Within optB86b-vdW, WMoSe2S2 (space group P-6m2, #187) (superlattice, 2/2 stacking) (remark: doubtful: it includes the strain energy of another functional's geometry) is found to have an E_form of -0.8 eV atom⁻¹.

SnGeSi6 (space group P3m1, #156) (superlattice, 2/2 stacking) was studied in PBEsol, where its volume per atom equals 22 Å^3/atom.

Within EAM (force field), W (space group Im-3m) is found to have a volume per atom of 16 Å^3/atom. As measured, it has a volume of 15.85 Å³/atom (diffraction).

A 2D slab of In2SeS (bilayer, 180° twist, Se on top of In) was studied in HSE06@PBE (remark: doubtful), where its CBM depth below vacuum equals 4.6 eV.

Within PET-OMat-S (machine-learned potential), a 2D slab of B2CTe (remark: doubtful: it includes the strain energy of another functional's geometry) is found to have an E_form of 0.7 eV atom⁻¹.

Within PBE, FeHgSb2 (space group P-3m1, #164) is found to have a calculated VBM–CBM gap of 0.0 eV.

Within PBEsol, Al2SbAs (space group P-4m2, #115) (superlattice, 1/1 stacking) (remark: doubtful) is found to have an average ε_∞ of 11.30.

In2Ga2AsSb3 (space group Pmm2, #25) was studied in PBEsol (remark: doubtful: it includes the strain energy of another functional's geometry), where its E_form equals -0.1 eV atom⁻¹.

MoWS2Te2 (space group P3m1, #156) (superlattice, 2/2 stacking) was studied in PBE+D3(BJ), where its calculated density equals 8.152 g/cm^3, its mean distance to the closest neighbouring atom equals 2.519 Å, its a-axis length equals 3.318 Å, its unit cell dimension c equals 25.60 Å, its average distance from W to its 6 nearest neighbors equals 2.572 Å and its average distance from Mo to its 6 nearest neighbors equals 2.565 Å.

Within PET-OMat-S (machine-learned potential), Cu (space group Fm-3m) is found to have a volume per atom of 12 Å^3/atom. Measurements on Cu (Fm-3m) find a volume of 11.79 Å³/atom (293 K, diffraction).

Zn3SSe2 (space group I-4m2, #119) was studied in PET-OMat-S (machine-learned potential), where its E_form equals -0.7 eV atom⁻¹.

Within PBE+D3(BJ), a sheet of InTe (two layers, parallel, Te over a hollow) is found to have an a-axis length of 4.312 Å, a mean distance to the closest neighbouring atom of 2.823 Å, a thickness t measured between outermost atomic centres of 14.29 Å and a spacing d between monolayer centers in the bilayer of 8.694 Å.